First-principles data

[vdW-DF-cx] half-Heusler MgPtSb [F-43m], +1% biaxial strain in the (110) plane: D(E) averaged from about 0.2 eV below to about 0.2 eV above EF = 0.418 states/eV per atom, mean Fermi speed = 7.775 10⁵ m/s, E_strain = 1.727 meV per atom, average in-plane stress (tensile positive) = 1.307 GPa
[r²SCAN] W3Ta2Ti [Amm2]: ΔEf = -0.04 eV/atom
[r²SCAN] ScNbS4 [P2/c]: ⟨d⟩ from the S site to its 3 NNs = 2.511 Å
[MS1] hexagonal Li3Sb [P63/mmc]: cell volume per atom = 19.5 A^3/atom [experiment: volume 19.88 Å³/atom (diffraction)]
[r²SCAN] Ti2VC3 [Immm]: ρ(300 K) = 28.7 μΩ·cm
[r²SCAN] RhIrMnHf [F-43m]: ΔEf = -0.84 eV/atom
[PET-OMat-S (machine-learned potential)] VMo3 [Fm-3m]: ΔEf = -0.09 eV/atom
[DFT-LDA] ordered PdIn0.5Ga0.5 [Fm-3m]: ΔEf = -0.54 eV/atom
[WC] NiScC2 [P4/nmm]: D(E) averaged from about 0.2 eV below to about 0.2 eV above EF = 0.426 states/eV per atom
[PET-OMat-S (machine-learned potential)] In2AgBaGe [Imm2]: min. optical phonon freq. at Γ (imag. as negative) = 22.11 cm^-1
[r²SCAN+rVV10] SbP3 [R32], with the lattice vectors of AsP3: calculated energy band gap = 0.00 eV
[vdW-DF-C09] NiPtS4 [P2/m] (remark: doubtful: it relaxed to a cell whose proportions differ from the given one's by over 8%): ΔEf = -0.55 eV/atom
[r²SCAN] Al4Rh2Ir [Cmmm]: electron-phonon coupling strength λ = 0.380, electron MFP at 300 K = 13.92 nm
[HSE] ZnBeGe2As4 [I-4], uniaxially strained by +0.5% along [110]: lattice parameter a = 5.552 Å, c-axis length = 11.04 Å, mass per unit volume = 5.068 g/cm³, mean distance to the closest neighbouring atom = 2.339 Å, distance from arsenic to the closest atom in its first coordination shell = 2.276 Å, longest center-to-vertex distance in the As coordination polyhedron = 2.455 Å
[GGA-PBEsol] Cu2YLaO2Te2 [P4mm]: c13 = 55.83 GPa, c33 = 92.67 GPa, c44 = 4.87 GPa, isotropic Poisson ratio (VRH) = 0.391
[optB88-vdW] V3HfSi2C6 [P3m1]: D(E) averaged from about 0.4 eV below to about 0.4 eV above EF = 0.533 states/eV per atom
[MS2] AlZnV4C2 [P-6m2], with the lattice vectors of V4AuAlC2: D(E) averaged from about 0.2 eV below to about 0.2 eV above EF = 0.603 states/eV per atom
[PET-OMat-S (machine-learned potential)] GaV2ZrN [Cmcm]: cell volume per atom = 13.7 A^3/atom
[r²SCAN] ordered Mg0.5Zn0.5TlF3 [Fm-3m]: cell volume per atom = 13.8 A^3/atom
[PET-OMat-S (machine-learned potential)] GaTi4SiC2 [P-6m2]: cell volume per atom = 13.4 A^3/atom
[SCAN] Ga2Se3 [Pnma], with the lattice vectors of Sb2Se3: calculated energy band gap = 0.81 eV [experiment: unstrained Ga2Se3 (β, Cc): band gap 2.04 eV (77 K, indirect, electroabsorption)]
[GGA-PBEsol] Pd2BaP4 [I4/mmm]: cell volume per atom = 19.4 A^3/atom
[r²SCAN] ordered In0.75Al0.25P0.5As0.5 [P3m1], uniaxially strained by -1.5% along [1-100] (remark: without LO-TO splitting): maximum zone-center phonon frequency (no LO-TO splitting) = 378 cm^-1
[GGA-PBEsol] VCuAuAgTe4 [P222]: orientationally averaged effective hole mass (harmonic average) = 0.369 m0, VRH shear modulus G = 13.75 GPa, Young's modulus E in the Hill approximation = 35.45 GPa, max. Γ phonon freq. (computed cell) = 266.6 cm^-1, mixing enthalpy with respect to P-42m Ag2CuVTe4 and P-42m Au2CuVTe4 = -0.252 meV per atom, isotropic Poisson ratio (VRH) = 0.289